GGA-PBE predicts that Co3Ni2Si10 in Immm has an atomic volume of 12.9 Å³/atom.
GGA-PBE predicts that Hf2CN in C2/m has a lattice parameter along the a axis of 10.78 Å, a unit-cell parameter b of 3.252 Å, a c of 9.227 Å, a density of 13.06 g cm⁻³, an average nearest-neighbor distance ⟨dNN⟩ of 2.266 Å and a β angle of the conventional unit cell of 115.4 °.
PBE0@PBE predicts that a neutral v_{O} center (site 6 of 6) in ordered Hf0.75Zr0.25O2 in Pmm2 (cell size N_atoms = 24) has a theoretical largest eigenvalue gap in the neighborhood of the Fermi level of 3.298 eV and a theoretical HOMO-LUMO energy gap ΔEHL of 2.790 eV.
HSE06 hybrid DFT predicts that a neutral v_{H} center (next to 1 Fe) in SrMg2FeH8 in P-3m1 (cell size N_atoms = 36) has a theoretical largest eigenvalue gap in the neighborhood of the Fermi level of 2.259 eV, a theoretical HOMO-LUMO energy gap ΔEHL of 2.259 eV, a total magnetic moment per cell of 1 Bohr magnetons and a max. atomic spin moment ms of 0.650 Bohr magnetons.
GGA-PBE predicts that PbSiGe2(1 0 0) in Pmn2_1 (8.4-Å-thick slab) has a CBM depth below vacuum of 4.40 eV.
PW91 predicts that the (100) surface of Zr6CN5 in C2/m (14.5 Å film) (remark: doubtful: it includes the strain energy of another functional's geometry) has an E_surf of 2.58 J/m^2.
GGA-PBEsol predicts that Mo7RuN8 in P-3m1 has a lattice parameter along the a axis of 2.834 Å and a c of 22.55 Å.
PBE+D3(BJ) gives a neutral v_{Mo} center (next to 3 S and 3 Te) in TiMo3S4Te4 in P3m1 (36-atom supercell, referenced to the pure elements) an energy of formation of 3.92 eV.
HSE06@PBE predicts that RbTlO(1 0 0) in P4/nmm (7.6-Å-thick slab) has a theoretical bandgap of 1.35 eV.
rev-vdW-DF2 gives a 2D sheet of GeTe in Ibam (1-layer) a CBM depth below vacuum of 4.76 eV. Experimentally, GeTe (R3m) has an electron affinity of 4.2 eV (2e+20 carriers per cm³, from Al-Al2O3-GeTe junction, tunnelling).
r2SCAN meta-GGA gives ordered Mg0.4Cd0.4Hg0.2Te0.4Se0.6 in P1 an atomic volume of 30.5 Å³/atom.
r2SCAN meta-GGA gives a 2D sheet of HfTe2 in P-3m1 (1-layer) a mean density of states in a window of roughly ±0.2 eV centred on EF of 0.231 states/eV per atom.
GGA-PBE predicts that the (100) surface of TiTaCo2Si2 in Pmn21 (5.5 Å film) has a mean density of states in a window of roughly ±0.2 eV centred on EF of 0.908 states/eV per atom.
GGA-PBEsol gives IrCo2Ga3(1 1 0) in P4/mmm (8.3-Å-thick slab) a magnetization M of 0.00 Bohr magnetons per atom.
GGA-PBEsol predicts that Ba2MgInSiGe in Cm has an E_form of -0.42 eV per atom.
GGA-PBE gives NiSi2(1 1 0) in Fm-3m (3.8-Å-thick slab) a workfunction of 4.32 eV. When NiSi2 (Fm-3m) is measured, the work function is 5.03 eV.
MACE-MPA-0 (machine-learned potential) gives a B_{C} center in TaNbCN in P3m1 (1-in-9 replacement) an energy of substitution of 0.11 eV.
WC gives IrCoCu2Al4 in P4mm a mean density of states in a window of roughly ±0.4 eV centred on EF of 0.302 states/eV per atom, a spin polarization near EF of 1.97 % and a max. atomic spin moment ms of 0.534 Bohr magnetons.
r²SCAN+D3(BJ)-ATM gives the (110) surface of WGeSi in I4mm (9.3 Å film) an electronic DOS g(EF) of 0.529 states/eV per atom.
LDA+SOC gives 2H-WS2 (+3% biaxial strain in the (0001) plane) a theoretical largest eigenvalue gap in the neighborhood of the Fermi level of 0.560 eV and a theoretical HOMO-LUMO energy gap ΔEHL of 0.560 eV. When unstrained WS2 (P63/mmc) is measured, the band gap is 1.49 eV (scanning tunnelling spectroscopy).
DFT-LDA gives Al(0 0 1) (10.0-Å-thick slab) a workfunction of 4.48 eV. When it is measured, the work function is 4.41 eV (fcc, (001) face).
GGA-PBEsol gives a Mg_{Ga} center (site 2 of 5) in ordered GaP0.8As0.2 in Cm (1-in-15 replacement) an energy of substitution of 0.67 eV.
rVV10 predicts that Cu2Sb-type MnAlGe(1 0 0) (7.7-Å-thick slab) has a mean density of states in a window of roughly ±0.2 eV centred on EF of 0.664 states/eV per atom, a spin polarization near EF of -15.60 % and a max. atomic spin moment ms of 2.430 Bohr magnetons.
GGA-PBEsol predicts that ordered Hf0.25Zr0.75O2 in I-42m has a density of 7.305 g cm⁻³, a lattice parameter along the a axis of 5.056 Å, a c of 10.32 Å and an average bond length from Zr to its 4 closest atoms of 2.066 Å.